First-principles data

Within HSE06 hybrid DFT, orthorhombic AlAgSeTe (I212121) is found to have a calculated band gap of 2.06 eV.
Within r2SCAN+D3(BJ), VSnS2Se2 (Pm) (at 6 GPa) is found to have a volume of 19.5 Å³ per atom.
monoclinic PdPtSr4 (C2/m) (at the lattice parameters of Ba4PtPd) was studied in HSE06 hybrid DFT, where its calculated band gap equals 0.00 eV.
trigonal InGeCrF6 (P3) was studied in HSE06 hybrid DFT, where its largest spin moment on one atom equals 2.578 μB.
Within rVV10, rhombohedral ZrRb2Cl6 (R-3) is found to have a lowest optical phonon at the zone centre (negative if imaginary) of 18.45 cm⁻¹.
Within HSE06 hybrid DFT, tetragonal ordered Hf0.5Zr0.5Zn (P4mm) is found to have an energy of formation of -0.16 eV per atom.
hexagonal Ca3NP (P63/mmc) was studied in HSE06 hybrid DFT, where its calculated band gap equals 1.39 eV.
Within r2SCAN meta-GGA, trigonal Al3GaN3As (P3m1) (biaxial ε_∥ = -2.4%, (0001) plane) is found to have a lattice constant a of 3.232 Å, a density of 4.329 g/cm³, a mean distance to the nearest neighbour of 1.967 Å, a shortest distance from N to its first shell of neighbours of 1.890 Å and a longest distance from N to its first shell of neighbours of 1.982 Å.
Within r2SCAN meta-GGA, orthorhombic ordered Mg1.5Zn0.5YSi2 (Fmmm) is found to have a mean distance from Zn to its 8 nearest neighbours of 2.784 Å.
In experiments on YAg2In (Fm-3m), the volume is 20.66 Å³/atom (diffraction). Within r2SCAN meta-GGA, YAg2In (Fm-3m) is found to have a volume of 21.0 Å³ per atom.
orthorhombic Co2MnLu2 (Immm) was studied in MACE-MPA-0 (machine-learned potential), where its energy of formation equals -0.26 eV per atom.
hcp Al was studied in GW (G0W0 from PBEsol), where its mean Fermi velocity equals 14.71 10⁵ m/s.